Calculated properties

When unstrained SiC (hexagonal, P63mc) is measured, the density is 3.17 g/cm³ (single crystal, specific gravity). SiC (#44) ((001)-plane biaxial strain: +3%) was studied in r2SCAN, where its lattice constant a equals 3.160 Å, its length of lattice vector b equals 5.805 Å, its length of lattice vector c equals 5.155 Å, its mass density equals 2.816 g/cm³, its mean NN distance equals 1.790 Å and its smallest first-neighbour distance of silicon equals 1.921 Å. Ti₄TaCo₃ (#123) (-0.8% uniaxial deformation along [110]) was studied in r2SCAN, where its lattice constant a equals 2.988 Å, its length of lattice vector c equals 12.53 Å, its mass density equals 8.149 g/cm³, its mean NN distance equals 2.583 Å, its smallest first-neighbour distance of titanium equals 2.524 Å and its largest Ti–ligand distance in the first coordination shell equals 2.988 Å. Within PBEsol, Li₃H₃I₂ClBr₃ (#8) is found to have a lattice constant a of 7.229 Å, a length of lattice vector b of 12.62 Å, a length of lattice vector c of 7.339 Å, a mass density of 3.125 g/cm³, a mean NN distance of 1.960 Å and a β (conventional cell) of 118.7 °. Cd₂Hg₂SeTe₃ (#25) was studied in HSE06, where its lattice constant a equals 4.581 Å, its length of lattice vector b equals 9.153 Å, its length of lattice vector c equals 6.436 Å, its mass density equals 6.694 g/cm³, its mean NN distance equals 2.763 Å and its average bond length from Cd to its 4 closest atoms equals 2.798 Å. Within r2SCAN, ScCu₂GaO₄ (#164) ((0001)-plane biaxial strain: +1.5%) is found to have a lattice constant a of 3.146 Å, a length of lattice vector c of 11.37 Å, a mass density of 5.212 g/cm³, a mean NN distance of 1.896 Å, a smallest first-neighbour distance of oxygen of 1.831 Å and a largest O–ligand distance in the first coordination shell of 2.050 Å. Sr₂Ca₂Bi₂S (#139) was studied in HSE06, where its lattice constant a equals 5.229 Å, its length of lattice vector c equals 17.42 Å, its mass density equals 4.920 g/cm³ and its mean NN distance equals 2.953 Å. TaNb₂AlB₈ (#191) was studied in r2SCAN, where its lattice constant a equals 3.055 Å, its length of lattice vector c equals 13.44 Å, its mass density equals 7.338 g/cm³ and its mean NN distance equals 1.977 Å. Within HSE06, Mg₂Cd₃SeTe₄ (#160) is found to have a lattice constant a of 4.557 Å, a length of lattice vector c of 55.58 Å, a mass density of 4.861 g/cm³, a mean NN distance of 2.751 Å, a smallest first-neighbour distance of cadmium of 2.740 Å and a largest Cd–ligand distance in the first coordination shell of 2.840 Å. Within r2SCAN, CdTlCl (P4/nmm) is found to have a lattice constant a of 4.351 Å, a length of lattice vector c of 9.409 Å, a mass density of 6.568 g/cm³, a mean NN distance of 3.028 Å and an average bond length from Cd to its 4 closest atoms of 3.076 Å. Experimentally, Na0.5K0.5NbO3 (alloy, Amm2) has a density of 4.46 g/cm³ (ceramic, hot pressed, 98.9% dense). KNaNb2O6 (R3m) was studied in r2SCAN, where its lattice constant a equals 5.634 Å, its length of lattice vector c equals 13.89 Å, its mass density equals 4.486 g/cm³ and its mean NN distance equals 2.040 Å. Zn₄SSe₂Te (#121) was studied in r2SCAN, where its lattice constant a equals 5.710 Å, its length of lattice vector c equals 11.39 Å, its mass density equals 5.176 g/cm³, its mean NN distance equals 2.413 Å, its smallest first-neighbour distance of tellurium equals 2.611 Å and its largest Te–ligand distance in the first coordination shell equals 2.611 Å. In experiments on SrPdSi3 (I4mm), a = 4.296 Å (X-ray powder diffraction). Within PBEsol, SrPdSi₃ (#107) is found to have a lattice constant a of 4.286 Å, a length of lattice vector c of 9.901 Å, a mass density of 5.082 g/cm³ and a mean NN distance of 2.587 Å. GaBPSb (#24) was studied in HSE06, where its lattice constant a equals 5.319 Å, its length of lattice vector b equals 5.410 Å, its length of lattice vector c equals 10.47 Å, its mass density equals 5.143 g/cm³, its mean NN distance equals 2.189 Å and its average bond length from P to its 2 closest atoms equals 2.026 Å. Ba₂SrMn₂O₈ (#166) ((0001)-plane biaxial strain: +1.5%) was studied in HSE06, where its lattice constant a equals 5.771 Å, its length of lattice vector c equals 20.84 Å, its mass density equals 4.973 g/cm³, its mean NN distance equals 1.876 Å, its smallest first-neighbour distance of barium equals 2.503 Å and its largest Ba–ligand distance in the first coordination shell equals 2.957 Å. RuPd2PtGe2 (P-4m2) was studied in r2SCAN, where its lattice constant a equals 3.891 Å, its length of lattice vector c equals 6.256 Å, its mass density equals 11.47 g/cm³, its mean NN distance equals 2.416 Å and its average bond length from Pt to its 8 closest atoms equals 2.611 Å. Ca2Pt2Ga (C2/m) was studied in r2SCAN, where its lattice constant a equals 7.050 Å, its length of lattice vector b equals 8.870 Å, its length of lattice vector c equals 4.199 Å, its mass density equals 8.495 g/cm³, its mean NN distance equals 2.751 Å and its average bond length from Ca to its 15 closest atoms equals 3.329 Å. Within PBEsol, Ru₄NiPdAl₄ (#38) (-1.5% uniaxial deformation along [001]) is found to have a lattice constant a of 4.190 Å, a length of lattice vector b of 4.191 Å, a length of lattice vector c of 14.94 Å, a mass density of 8.575 g/cm³, a mean NN distance of 2.542 Å and a smallest first-neighbour distance of aluminum of 2.519 Å. In the lab, unstrained TiS (NiAs type, P63/mmc) shows a = 3.28, c = 6.421 Å. In the lab, unstrained TiS (hexagonal, P63/mmc) shows a density of 4.46 g/cm³ (theoretical density). Within r2SCAN, TiS (#194) (-1.2% uniaxial deformation along [1-100]) is found to have a lattice constant a of 3.242 Å, a length of lattice vector c of 6.430 Å, a mass density of 4.497 g/cm³, a mean NN distance of 2.468 Å, a smallest first-neighbour distance of sulfur of 2.468 Å and a largest S–ligand distance in the first coordination shell of 2.476 Å. Within HSE06, CdZn₂HgSeTe₃ (#8) ((001)-plane biaxial strain: +1%) is found to have a lattice constant a of 8.911 Å, a length of lattice vector b of 8.878 Å, a length of lattice vector c of 6.215 Å, a mass density of 6.116 g/cm³, a mean NN distance of 2.632 Å and a smallest first-neighbour distance of tellurium of 2.673 Å. ordered Sn₀.₂₅Si₀.₇₅ (#187) (-0.5% uniaxial deformation along [0001]) was studied in r2SCAN, where its lattice constant a equals 4.027 Å, its length of lattice vector c equals 13.30 Å, its mass density equals 3.607 g/cm³, its mean NN distance equals 2.417 Å, its smallest first-neighbour distance of tin equals 2.527 Å and its largest Sn–ligand distance in the first coordination shell equals 2.597 Å. Mg₂Cd₂HgTe₅ (#160) (pressurized to 4.5 GPa) was studied in HSE06, where its lattice constant a equals 4.481 Å, its length of lattice vector c equals 54.46 Å, its mass density equals 5.848 g/cm³, its mean NN distance equals 2.728 Å, its smallest first-neighbour distance of mercury equals 2.754 Å and its largest Hg–ligand distance in the first coordination shell equals 2.756 Å. Measurements on VO2 (Pnma) find a = 9.446 Å (quoted from Muller and Joubert, on the paper's own axes). Measurements on unstrained VO2 (paramontroseite, orthorhombic, Pnma) find a density of 4 g/cm³. paramontroseite VO2 (Pnma) (-1.2% biaxial strain in the (010) plane) was studied in r2SCAN, where its lattice constant a equals 9.174 Å, its length of lattice vector b equals 2.841 Å, its length of lattice vector c equals 4.750 Å, its mass density equals 4.450 g/cm³, its mean NN distance equals 1.837 Å and its smallest first-neighbour distance of oxygen equals 1.823 Å. V₅Ni (#65) was studied in r2SCAN, where its lattice constant a equals 2.998 Å, its length of lattice vector b equals 12.16 Å, its length of lattice vector c equals 4.183 Å, its mass density equals 6.827 g/cm³, its mean NN distance equals 2.506 Å and its smallest first-neighbour distance of nickel equals 2.506 Å. Ca₅VO₆ (#12) (-1% uniaxial deformation along [010]) was studied in HSE06 (remark: not the ground state), where its lattice constant a equals 5.783 Å, its length of lattice vector b equals 9.895 Å, its length of lattice vector c equals 5.774 Å, its mass density equals 3.701 g/cm³, its mean NN distance equals 2.303 Å and its smallest first-neighbour distance of vanadium equals 2.275 Å. CdZn₄STe₄ (#44) was studied in HSE06, where its lattice constant a equals 4.315 Å, its length of lattice vector b equals 21.41 Å, its length of lattice vector c equals 6.097 Å, its mass density equals 5.402 g/cm³, its mean NN distance equals 2.557 Å and its average bond length from Zn to its 4 closest atoms equals 2.621 Å. Sc₃Pd₂Al₃Si (#189) was studied in PBEsol, where its lattice constant a equals 7.068 Å, its length of lattice vector c equals 3.583 Å, its mass density equals 4.893 g/cm³ and its mean NN distance equals 2.665 Å. CsCoS2 (Immm) (-3.6% uniaxial strain along [001]) was studied in r2SCAN, where its lattice constant a equals 5.419 Å, its length of lattice vector b equals 7.244 Å, its length of lattice vector c equals 11.71 Å, its mass density equals 3.699 g/cm³, its mean NN distance equals 2.524 Å and its smallest first-neighbour distance of cesium equals 3.441 Å. Within r2SCAN, Ca₃S₂Te (#164) is found to have a lattice constant a of 4.184 Å, a length of lattice vector c of 10.32 Å, a mass density of 3.309 g/cm³, a mean NN distance of 2.933 Å, a smallest first-neighbour distance of tellurium of 3.110 Å and a largest Te–ligand distance in the first coordination shell of 3.110 Å. Experimentally, unstrained CaO (Fm-3m) has a density of 3.3 g/cm³ (298 K). Within r2SCAN, CaO (#194) ((0001)-plane biaxial strain: -0.75%) is found to have a lattice constant a of 3.282 Å, a length of lattice vector c of 5.812 Å, a mass density of 3.434 g/cm³, a mean NN distance of 2.388 Å, a smallest first-neighbour distance of calcium of 2.388 Å and a largest Ca–ligand distance in the first coordination shell of 2.388 Å. Within HSE06, NaLiTa2S4 (P-3m1) (-0.5% biaxial strain in the (0001) plane) is found to have a lattice constant a of 3.336 Å, a length of lattice vector c of 13.60 Å, a mass density of 6.590 g/cm³, a mean NN distance of 2.527 Å, a smallest first-neighbour distance of sodium of 2.788 Å and a largest Na–ligand distance in the first coordination shell of 2.788 Å. Within r2SCAN, Sc₃Pt₂Ga (#71) is found to have a lattice constant a of 3.517 Å, a length of lattice vector b of 4.358 Å, a length of lattice vector c of 14.64 Å, a mass density of 8.804 g/cm³, a mean NN distance of 2.713 Å and an average bond length from Ga to its 12 closest atoms of 2.968 Å. Within r2SCAN, MgHgZnS₃ (#44) is found to have a lattice constant a of 3.984 Å, a length of lattice vector b of 3.995 Å, a length of lattice vector c of 17.06 Å, a mass density of 4.728 g/cm³ and a mean NN distance of 2.416 Å.